DFT results

Calculations on Ca3 Sr4 Zn2 (#12) with r²SCAN yield a volume of 41.8 Å³ per atom.
With GGA-PBEsol, we obtain for Ba4 Co1 Ga8 Ni3 (#8) a volume of 21.1 Å³ per atom.
With PET-OMat-S (machine-learned potential), we obtain for ordered TiNi6Al0.5Ga0.5 (#139) a volume of 11.5 Å³ per atom.
Calculations on Bi2Te3 (Pnma) with MACE-MPA-0+D3(BJ) (machine-learned potential) yield a volume of 33.3 Å³ per atom. Measurements on Bi2Te3 (R-3m) find a volume of 33.87 Å³/atom (diffraction).
With MACE-MPA-0 (machine-learned potential), we obtain for Ge1 O4 Pb2 (#26) (remark: doubtful: it relaxed to a cell whose proportions differ from the given one's by over 8%) a volume of 18.5 Å³ per atom.
With PET-OMAD-S (machine-learned potential), we obtain for Ag2 Bi1 Ca4 S8 Sb1 (#12) a volume of 21.8 Å³ per atom.
With PET-MAD-S 1.6+D3(BJ) (machine-learned potential), we obtain for Pt1 S6 Se1 Te1 (#8) a volume of 21.6 Å³ per atom.
Calculations on Ta (Im-3m) with PET-OMAD-S (machine-learned potential) yield a volume of 17.7 Å³ per atom. In experiments on it, the volume is 18.06 Å³/atom (diffraction).